formula & space group & experiment & functional & remark & result \\
\hline
Sm2Ti2O5S2 & I4/mmm & a = 3.819, c = 22.964 Å (diffraction) & PBE+D3 & - & lattice constant a 3.812 Å; lattice constant c 23.010 Å \\
monoclinic OsGe₂ & C2/m & - & revTPSS & - & lattice constant a 9.009 Å; lattice constant b 3.069 Å; lattice constant c 7.659 Å; cell angle β 119.13 degrees \\
orthoferrite YbFeO₃ & - & a = 5.557, b = 7.57, c = 5.231 Å (powder XRD, on the paper's own axes) & PBE0 & - & lattice constant a 5.549 Å; lattice constant b 7.587 Å; lattice constant c 5.228 Å \\
CaF2-type CoSi₂ & - & a = 5.364 Å (cubic) & LAK & - & lattice constant a 5.350 Å \\
monoclinic MnPS₃ & C2/m & a = 6.077, b = 10.55, c = 6.805 Å (monoclinic layered, powder XRD, on the paper's own axes) & r2SCAN & - & lattice constant a 6.063 Å; lattice constant b 10.505 Å; lattice constant c 7.035 Å; cell angle β 106.45 degrees \\
monoclinic K₂EuGeSe₅ & P2₁/c & - & r2SCAN+D3 & - & lattice constant a 11.734 Å; lattice constant b 9.888 Å; lattice constant c 8.798 Å; cell angle β 90.46 degrees \\
alpha-MoO₃ & - & a = 13.867, b = 3.695, c = 3.957 Å (orthorhombic alpha-MoO3, powder, the setting, XRD Rietveld refinement, on the paper's own axes) & BLYP & it relaxed far from the starting structure & lattice constant a 22.550 Å; lattice constant b 3.693 Å; lattice constant c 3.972 Å \\
rhombohedral Rh₂O₃ & R3̄c & a = 5.11, c = 13.82 Å (corundum type) & PBE & - & lattice constant a 5.175 Å; lattice constant c 14.023 Å \\
B2 ScRh & Pm3̄m & a = 3.206 Å (experimental lattice constant quoted from earlier work) & B3LYP & - & lattice constant a 3.239 Å \\
wurtzite GaN & P63mc & a = 3.19, c = 5.19 Å (hexagonal) & r2SCANh & - & lattice constant a 3.176 Å; lattice constant c 5.168 Å \\
tetragonal TbPO₄ & - & a = 6.941, c = 6.07 Å (zircon) & rev-vdW-DF2 & - & lattice constant a 6.934 Å; lattice constant c 6.070 Å \\
LuAu2 & I4/mmm & a = 3.623, c = 8.875 Å (MoSi2 type) & vdW-DF2 & - & lattice constant a 3.820 Å; lattice constant c 9.231 Å \\